{"compound": "Pb5S2Se2Te", "space_group": "#166", "method": "LAK", "calculated band gap [eV]": 0.9}
{"compound": "GaAlInP2As", "space_group": "#8", "method": "MACE-MPA-0 (machine-learned potential)", "formation energy from the elements [eV atom⁻¹]": -0.4}
{"compound": "Ca3MgO4", "space_group": "Pm-3m", "method": "DFT (PBE)", "remark": "doubtful: the cell and its end members may not have kept one structure", "enthalpy of mixing ΔH_mix from the Fm-3m end members CaO and MgO [meV/atom]": 97.69}
{"compound": "Sb2Se3", "space_group": "#62", "system": "2D sheet, 2-layer-thick film", "method": "r²SCAN+D3(BJ)-ATM", "IP [eV]": 5.1, "experiment": "Sb2Se3 (orthorhombic, Pbnm setting, Pnma): ionisation energy = 5.13 eV ((100) face, XPS valence band edge and secondary electron cut-off)"}
{"compound": "wurtzite MgO", "system": "Ga atom occupying a Mg lattice site (Ga_Mg), 1 of 18 replaced", "method": "DFT-LDA", "remark": "doubtful: it includes the strain energy of another functional's geometry", "ΔE_sub [eV]": 2.7}
{"compound": "cubic Rb2SnBr6", "system": "(111) surface plane, 19.1 Å thin film", "method": "HSE06 hybrid DFT", "calculated lowest direct bandgap [eV]": 2.466}
{"compound": "Ti-Ga-Al compound Ti2GaAl", "space_group": "#47", "system": "(110) surface plane, 6.9 Å thin film", "method": "RPBE", "calculated band gap [eV]": 0.0}
{"compound": "V2S3Te", "space_group": "#156", "method": "PBE+D3(BJ)", "lattice parameter along the a axis [Å]": 3.232, "lattice parameter c [Å]": 12.04}
{"compound": "ScTaO4", "space_group": "Pnc2", "system": "Hf substituting for Sc, 1 in 4", "method": "r²SCAN+D3(BJ)-ATM", "ΔE_sub [eV]": 1.4}
{"compound": "WMoGeSi3", "space_group": "#99", "system": "In atom occupying a Ge lattice site (In_Ge), 1 of 4 replaced", "method": "PET-OMat-S (machine-learned potential)", "ΔE_sub [eV]": 1.5}
{"compound": "MgZnCl4", "space_group": "P-4m2", "system": "Se substituting for Cl (next to 2 Zn), 3.12% Se", "method": "r²SCAN+D3(BJ)", "net spin magnetization integrated over the cell [μ_B]": 1, "largest on-site spin moment [μ_B]": 0.542}
{"compound": "titanium niobium aluminum carbide (Ti3Nb3Al2C4)", "space_group": "#156", "system": "N atom occupying a C lattice site (N_C) (site 2 of 4), 25% N-doped", "method": "TPSS", "DOS within ~0.4 eV of E_F [states/eV per atom]": 0.291}
{"compound": "Ag3CrO4Cl", "space_group": "#129", "method": "DFT-LDA", "formation energy from the elements [eV atom⁻¹]": -1.1}
{"compound": "Cd2Zn3S4Se", "space_group": "Cm", "method": "PBE+D4", "calculated maximum bandgap in the neighbourhood of the Fermi energy [eV]": 0.760, "calculated gap between the highest occupied and lowest unoccupied levels [eV]": 0.760}
{"compound": "lithium tantalum niobium oxide (Li2TaNbO6)", "space_group": "#146", "system": "neutral vacancy on the Nb sublattice (V_Nb), 40-atom supercell, elemental reference states", "method": "BLYP", "remark": "doubtful: it includes the strain energy of another functional's geometry", "E_f [eV]": 17.0}
{"compound": "hafnium molybdenum tungsten oxide (Hf2MoWO10)", "space_group": "#6", "method": "HSE06+D3(BJ)", "remark": "doubtful: it includes the strain energy of another functional's geometry", "enthalpy of mixing ΔH_mix from the Pmc21 end members HfWO5 and HfMoO5 [meV/atom]": 1.501}